Computed values

formula & space group & experiment & method & calculated band gap [eV] \\
\hline
Hg2ZnSe2Br2 & C2 & - & HSE & 2.25 \\
lithium manganese oxide LiMnO$_2$ & P2$_1$/c & - & r²SCANh & 2.53 \\
zinc telluride ZnTe & P6$_4$22 & ZnTe (F-43m): band gap = 2.2 eV (approximate) & HSE06+D3 & 1.53 \\
Li2Mn2GeO5 & P21 & - & r²SCAN & 1.43 \\
Ba2PdHfO6 & Fm-3m & - & HSE & 2.90 \\
YRu$_3$Te$_3$O$_{18}$ & R32 & - & HSE & 2.32 \\
BeB$_2$O$_4$ & I-42d & - & HSE & 9.58 \\
MgSc2S4 & Cm & MgSc2S4 (Fd-3m): band gap = 3.0 eV (powder, 300 K, optical) & HSE & 1.55 \\